Calculated properties

PBE+rVV10L predicts that O₂SnZn [P4mm] has a calculated band gap of 1.41 eV.

GGA-PBE predicts that a sheet of WTe2 has a mean in-plane Young's modulus of the sheet of 87.26 N/m.

GGA-PBEsol gives AlAs₃Ga₂ [I4̄m2] a bulk modulus of 70 GPa.

PET-OMat-S (machine-learned potential) predicts that C₅Nb₂WZr₂ [R3̄m] has a lowest optical phonon at the zone centre (negative if imaginary) of 59.52 cm⁻¹.

Experiment gives MgO (rocksalt, Fm-3m) a highest zone-centre phonon of 396 cm⁻¹ (single crystal, 300 K, infrared spectroscopic ellipsometry). GGA-PBE predicts that zinc-blende MgO (remark: without LO-TO splitting) has a highest zone-center phonon frequency of 479 cm⁻¹.

AM05 predicts that AuMg₃ [P6̄m2] has a density of states within about 0.2 eV of the Fermi level of 0.345 states/eV per atom and a mean Fermi velocity of 8.664 10⁵ m/s.

GGA-PBEsol gives Na2TiCrO6 [P4/mmm] a volume of 10.6 Å³ per atom.

GGA-PBEsol gives O₆Sr₂TiZr [I4/m] a lowest optical phonon at the zone centre (negative if imaginary) of -31.64 cm⁻¹.

HSE predicts that ordered CdSe₀.₃₇₅Te₀.₆₂₅ [Pm] (Pm site ordering, fraction of unlike pairs = 33%) has a calculated band gap of 1.11 eV.

GGA-PBEsol predicts that ZrAl3-type Pd3Tl [I4/mmm] (remark: doubtful) has a density of states within about 0.2 eV of the Fermi level of 0.356 states/eV per atom.

PBE+D3(BJ) gives GeSe₂ [P3̄m1] an elastic constant C13 of 23.85 GPa, an elastic constant C33 of 27.74 GPa, an elastic constant C44 of 10.62 GPa and a Poisson's ratio (Hill average) of 0.291.

PBEsol+D3 predicts that orthorhombic MgSiN2 [Pna21] (+0.8% biaxial strain in the (001) plane) has a mean electron effective mass of 0.33 electron masses.

In the lab, unstrained Re (P63/mmc) shows a volume of 14.71 Å³/atom (diffraction). PET-OMat-S (machine-learned potential) predicts that hcp Re [P63/mmc] (+3% biaxial strain in the (11-20) plane) has a volume of 15.6 Å³ per atom.

SevenNet-0 (machine-learned potential) predicts that AlAu [R3̄m] has a volume of 17.5 Å³ per atom.

PBE+D3(BJ) predicts that HfTe₂ [P3̄m1] ((0001) biaxial strain, ε∥ = +3.6%, ε⊥ = 0) has a density of states within about 0.2 eV of the Fermi level of 0.229 states/eV per atom, a mean Fermi velocity of 3.952 10⁵ m/s, an energy relative to the unstrained cell of 19.49 meV/atom and a mean in-plane stress, positive in tension of 2.883 GPa.

GGA-PBE predicts that CHgNi₃ [Pm3̄m] has a lowest optical phonon at the zone centre (negative if imaginary) of 114.0 cm⁻¹.

r²SCAN gives cubic perovskite O₃PbZr (optimization started from an orthorhombic Pmmm cell) a formation energy of -2.71 eV per atom.

GGA-PBE gives CHfNNb [P3m1] a resistivity times mean free path, ρλ (in the basal plane) of 40.55 10⁻¹⁶ Ω m² and a resistivity times mean free path, ρλ (along c) of 17.28 10⁻¹⁶ Ω m².

AM05 predicts that Ba3SrTa2O9 [P-3m1] (+2% biaxial strain in the (11-20) plane) has a mean electron effective mass of 0.64 electron masses.

GGA-PBE predicts that Ge₂Pt₃SiTi₃ [C222] has a density of 9.442 g/cm³, a mean distance to the nearest neighbour of 2.563 Å, a lattice constant a of 5.959 Å, a lattice constant b of 17.87 Å and a lattice constant c of 5.961 Å.

GGA-PBEsol predicts that L10 MnGa [P4/mmm] (+1.5% biaxial strain in the (001) plane) has a strain normal to the (001) plane of -1.984 %.

GGA-PBEsol gives O₈TiWZr₂ [Pm] (remark: doubtful) a net magnetic moment of 0.00 μB per atom.

LDA gives a two-dimensional structure of BiSbSe₃ (+2.4% in-plane biaxial strain) a lowest optical phonon at the zone centre (negative if imaginary) of 47.58 cm⁻¹.

HSE predicts that MgCd2ZnO4 [P3m1] (+2.4% biaxial strain in the (10-10) plane, other dimensions held) has a calculated smallest direct gap of 1.496 eV.

GLLB-SC predicts that C₃GeSi₂ [P6₃mc] has a calculated smallest direct gap of 4.470 eV.

LDA predicts that CGe₈Si₇ [Cm] (at p = 6 GPa) has a lattice constant a of 12.35 Å, a lattice constant b of 3.730 Å, a lattice constant c of 12.95 Å, a density of 4.472 g/cm³, a mean distance to the nearest neighbour of 2.223 Å and a shortest distance from Ge to its first shell of neighbours of 2.002 Å.

GGA-PBEsol gives CaFeMnP₂ [I4̄m2] (under biaxial strain of +1% in the (001) plane) a lattice constant a of 3.861 Å, a lattice constant c of 9.566 Å, a density of 4.956 g/cm³, a mean distance to the nearest neighbour of 2.367 Å, a shortest distance from P to its first shell of neighbours of 2.198 Å and a longest distance from P to its first shell of neighbours of 2.198 Å.

Experiment gives AlAs (F-43m) a highest zone-centre phonon of 363 cm⁻¹ (zinc blende, Raman). GFN1-xTB (tight binding) gives zinc-blende AlAs (remark: without LO-TO splitting) a highest zone-center phonon frequency of 337 cm⁻¹.

SCAN predicts that K₂Pb₂Se₅ [C2/c] has a formation energy of -0.70 eV per atom.

WC predicts that L12 Ni₃Si (lattice fixed to that of PtNi₃) has a net magnetic moment of 0.00 μB per atom.

MACE-MPA-0 (machine-learned potential) gives CdMgS₆Zn₄ [R3m] a lowest optical phonon at the zone centre (negative if imaginary) of 32.05 cm⁻¹.

SevenNet-l3i5 (machine-learned potential) gives F₅Ge₂O [C2/m] a shear modulus (Hill average) of 31.21 GPa, a Young's modulus (Hill average) of 81.88 GPa, a Poisson's ratio (Hill average) of 0.312, a longitudinal speed of sound in a polycrystal of 5.068 km/s, a transverse speed of sound in a polycrystal of 2.650 km/s and an elastic Debye temperature of 385.8 K.